WSSe (space group Cm), uniaxial strain ∥ [010]: -1.5% by GFN1-xTB (tight binding) => hole effective mass m$_h$* harmonically averaged over directions 0.676 m_0, energy difference ΔE with respect to the unstrained lattice 2.450 meV atom⁻¹, tension-positive uniaxial stress -3.013 GPa
SrPbTi$_2$O$_6$ (space group I4mm), uniaxial strain ∥ [100]: +0.75% by DFT (PBE) => lattice constant c 8.510 Å, crystallographic density D$_x$ 6.229 g/cc, mean nearest-neighbour (NN) spacing 2.019 Å, shortest center-to-vertex distance in the O coordination polyhedron 1.784 Å, largest O–ligand distance in the first coordination shell 1.980 Å, strain averaged over the two transverse directions -0.976 %
CuAu-I Al$_{0.5}$Ga$_{0.5}$As, uniaxial strain ∥ [100]: +1% by DFT (PBEsol) => computed E$_g$^dir 1.098 eV
AlBN$_2$ (space group P$\bar{4}$m2) by DFT (PBEsol) (remark: without LO-TO splitting) => highest phonon wavenumber at q = 0 (without LO–TO splitting) 940 cm-1
ZrN (space group P63/mmc), +0.75% uniaxial strain along [11-20] by DFT-LDA => strain averaged over the two transverse directions -0.166 %
ThPb (space group I4$_1$/amd) by DFT (PBEsol) => cell volume per atom 29 Å³/atom [experiment: volume = 29.15 Å³/atom (diffraction)]
alpha-Si$_3$N$_4$, (0001) plane strained biaxially by +0.75% by GFN1-xTB (tight binding) (remark: doubtful) => hole effective mass m$_h$* harmonically averaged over directions 2.509 m_0
ordered Mg$_{0.75}$Zn$_{0.25}$O (space group Pm$\bar{3}$m), uniaxial strain ∥ [110]: -0.5% by GW (G0W0@PBE) => computed E$_{gap}$ 4.2 eV
ordered InAs$_{0.5}$Sb$_{0.5}$ (space group P3m1), under 4.5 GPa pressure by PET-OMAD-S (machine-learned potential) => lowest zone-center optical phonon frequency (negative if imaginary) 26.77 cm-1
ilmenite-type MnGeO3 (space group R-3), -1% uniaxial strain along [0001] by DFT (PBE) => magnetization M 0.0 μB/atom
LiBGeO4 (space group I-4), +1.2% biaxial strain in the (001) plane by SevenNet-0 (machine-learned potential) => cell volume per atom 10 Å³/atom [experiment: unstrained LiBGeO4 (I-4): volume = 9.99 Å³/atom (diffraction)]
ScBiFe$_2$O$_6$ (space group R3) by DFT (PBEsol) => a 5.277 Å, lattice constant c 13.60 Å, crystallographic density D$_x$ 7.014 g/cc, mean nearest-neighbour (NN) spacing 1.983 Å
KScSn2O6 (space group Pmm2) by r2SCAN meta-GGA => computed E$_{gap}$ 2.3 eV
Al$_2$TaPO$_8$ (space group P2) by r²SCAN+rVV10 (remark: doubtful) => CBM effective mass 2.14 m_0
CaPbSn$_2$O$_6$ (space group Amm2) by DFT (PBE) => cell volume per atom 14 Å³/atom
FePt2Ni2 (space group Imm2) by r²SCAN+rVV10 => density of states within about 0.2 eV of the Fermi energy 0.739 states/eV per atom, spin polarization around the Fermi energy -59.39 %, largest atomic spin magnetic moment 3.174 Bohr magnetons